Calculated properties

formula & space group & system & method & volume per atom [Å3/atom] & experiment \\
\hline
Mo$_{6}$TlTe$_{8}$ & R$\bar{3}$ & - & vdW-DF-cx & 25.7 & - \\
β-gallium nitride & - & under 4 GPa pressure & GGA-PBEsol & 11.3 & GaN (P63mc) at ambient pressure: volume = 11.52 Å³/atom (diffraction) \\
cubic perovskite lead titanate & - & - & revTPSS & 12.2 & PbTiO3 (P4mm): volume = 12.66 Å³/atom (90 K, diffraction) \\
SrFeNO2 & P4/mmm & at 7.5 GPa & GGA-PBEsol & 10.5 & - \\
CoPdNi & P3m1 & (11$\bar{2}$0) biaxial strain, ε = +1.5% & EAM (force field) & 12.8 & - \\
SnCSi2O8 & P3m1 & at 3 GPa & GGA-PBEsol & 17.1 & - \\
tantalum arsenide (TaAs) & I4$_{1}$md & - & GGA-PBE & 17.6 & - \\
MoN & P63/mmc & - & r2SCAN meta-GGA & 10.0 & MoN (P63mc): volume = 10.01 Å³/atom (diffraction) \\
sarcopside-type Ni$_{3}$P$_{2}$O$_{8}$ & - & - & PET-OMat-S (machine-learned potential) & 11.0 & volume = 10.65 Å³/atom (diffraction) \\
Cd$_{2}$TiSnO$_{6}$ & R3 & (0001) biaxial strain, ε = -2% & PET-OMAD-S (machine-learned potential) & 12.2 & - \\
IrSnO$_{4}$ & Cmmm & (100) biaxial strain, ε = +2% & MACE-MPA-0 (machine-learned potential) & 12.3 & - \\
CoCu & P$\bar{6}$m2 & - & GGA-PBE & 11.6 & - \\